DFT results

HSE06 gives monoclinic WTi2SiC4 (space group Pm) an electronic DOS in a window of about ±0.4 eV centered on the Fermi energy of 0.207 states/eV per atom.

PBEsol predicts that the neutral point defect V_Ge (site 3 of 7) in rhombohedral ordered Sn0.5Ge0.5 (space group R3m) (supercell of 42 atoms) has an electronic DOS in a window of about ±0.4 eV centered on the Fermi energy of 0.222 states/eV per atom.

r2SCAN+rVV10 predicts that Y2MnNiO6 (space group C2/m) has a calculated max. energy gap near EF of 1.518 eV and a calculated energy separation between the highest filled and lowest empty states of 1.518 eV. In experiments on Y2MnNiO6 (monoclinic B-site ordered double perovskite, P21/c), the band gap is 1.68 eV (ceramic, UV-visible absorption).

HSE06 gives the neutral point defect Ag_Zn in monoclinic LaAg8Zn4 (space group C2/m) (supercell size: 26 atoms, reference: pure elements) (remark: doubtful: it includes the strain energy of another functional's geometry) an E_form of 0.35 eV.

PET-OMat-S (machine-learned potential) predicts that tetragonal LaIr4Ge6 (space group I-42m) (remark: without LO-TO splitting) has a maximum zone-center phonon frequency (no LO-TO splitting) of 279 cm^-1.

HSE06 predicts that zircon-type ScVO4 has a bulk modulus K of 164 GPa. Measurements on it find a bulk modulus of 178 GPa (zircon, 300 K, high-pressure powder XRD).

LDA gives tetragonal KLi2SbSe4 (space group I-42m) an average electron effective mass of 0.55 m_0.

sX-LDA predicts that LiCr2IO6 (space group R3) has a calculated bandgap of 3.11 eV.